DFT results

We ran a test of r2SCAN's magnetic order (no splitting calculated) on manganese metagermanate (MnGeO3) (R3c, #161) (remark: not an altermagnet) and found that its mean AM spin splitting at the HSE06 level is 0.000 eV.
When MgSc3GeN5 (Pm) is calculated with r2SCAN, the ρ is 4.37 g cm⁻³, the signed distance to the hull of all other phases (positive above) is 64 meV atom⁻¹, the cohesive energy Ec is 5.70 eV atom⁻¹ and the electronic DOS g(EF) is 0.04 per eV per atom.
When Ca2MgZnAs2I2 (P3m1) is calculated with HSE06, the ΔHf is -1.25 eV atom⁻¹.
When Sr9Ni2Pd19 (R-3m) is calculated with r2SCAN (remark: the magnetic order is undecided), the net magnetization is 0.07 μ_B/atom.
We ran HSE06 on PO (P-1) and found that its calculated E_gap is 1.81 eV.
When MnFe (Cmmm, #65) is calculated with r2SCAN, the net magnetization is 0.00 μ_B/atom.
When Ca2TiVN4 (P4mm, #99) (u: 6.1, j: 0.0, double counting: fixed, bands: pbesol, kelvin: 600) is calculated with PBEsol+DMFT at 600 K with U = 6.1 eV, J = 0 eV and a fixed double counting, the magnetic-ion contribution to the states at the poorer edge of the DMFT gap (0 if there is no gap or a wide band sets it) is 0.00 %.
When Li2FeF4 (P4/mmm, #123) is calculated with r2SCAN+U, the average volume per atom is 16.9 Å³ per atom.
We ran r2SCAN+U on PbLa2ThW4O14 (C2/m) and found that its average volume per atom is 13.7 Å³ per atom.
We ran r2SCAN on Mn2ZrGa (Fm-3m) and found that its largest atomic magnetic moment is 3.41 μ_B, its net magnetization is 1.06 T, its unsigned degree of spin polarisation at EF is 21 % and its energy of the lowest non-ferromagnetic order relative to the ferromagnetic state is 58 meV per magnetic atom.
We ran r2SCAN on ScCo2Pt (R-3m, #166) and found that its average volume per atom is 14.7 Å³ per atom.
We ran r2SCAN on MgTaN2 (R-3m, #166) and found that its net magnetization is 0.00 μ_B/atom.
We ran r2SCAN on CoPt2 (Immm) and found that its average volume per atom is 14.1 Å³ per atom.
We ran r2SCAN on CoGaAl2 (C2/m) (no spin) and found that its ΔHf is -0.31 eV atom⁻¹.
When VSbO4Se (P21212) is calculated with r2SCAN+U+rVV10, the calculated Eg (direct) is 0.53 eV.
Measurements on BeSiN2 (Pna21) find a volume of 8.36 Å³/atom (diffraction). When beryllium silicon nitride (BeSiN2) (Pmc21, #26) is calculated with a learned potential, at 300 K with vibrations, on a structure that the potential relaxed and DFT didn't, the volume at 300 K from a machine-learned potential including vibrational effects is 8.34 Å³ per atom.
We ran r2SCAN+DMFT at 600 K with a fixed double counting, paramagnetic on Ni3Pt4 (I4/mmm, #139) (double counting: fixed, bands: r2scan, kelvin: 600) and found that its paramagnetic DMFT band gap is 0.0 eV, its maximum persistent local magnetic moment along one axis in the paramagnetic state (DMFT) is 0.32 μ_B and its largest instantaneous local magnetic moment along one axis from DMFT is 1.06 μ_B.
We ran r2SCAN on Zr4MnRh3 (Im-3m, #229) and found that its net magnetization is 0.00 μ_B/atom.
When CoHfO3 (P63cm, #185) is calculated with r2SCAN+U, the spin-spiral energy gain over the lowest collinear state is 0.0 meV per magnetic atom, the spin rotation per unit length along the spiral propagation direction is 0 ° per nm and the spin-spiral turn angle between the closest neighbors that turn, measured from collinear alignment is 0.00 °.
When Au2Ir2Te5 (P21/m, #11) is calculated with r2SCAN+rVV10, the ΔHf is -0.19 eV atom⁻¹.
We ran r2SCAN on Co3WN5 (P3m1) and found that its ρ is 7.87 g cm⁻³, its signed distance to the hull of all other phases (positive above) is 123 meV atom⁻¹, its cohesive energy Ec is 5.16 eV atom⁻¹ and its electronic DOS g(EF) is 0.24 per eV per atom.
We ran r2SCAN on ilmenite-type TiSnO3 and found that its modulus of rigidity (G) is 24 GPa and its elastic modulus is 57 GPa.
We ran r2SCAN+rVV10 on BeTiN2 (I-42d, #122) and found that its ρ is 3.59 g cm⁻³ and its cohesive energy Ec is 5.99 eV atom⁻¹.
We ran r2SCAN+rVV10 on arsenic monofluoride (AsF) (P21, #4) and found that its ΔHf is -1.51 eV atom⁻¹.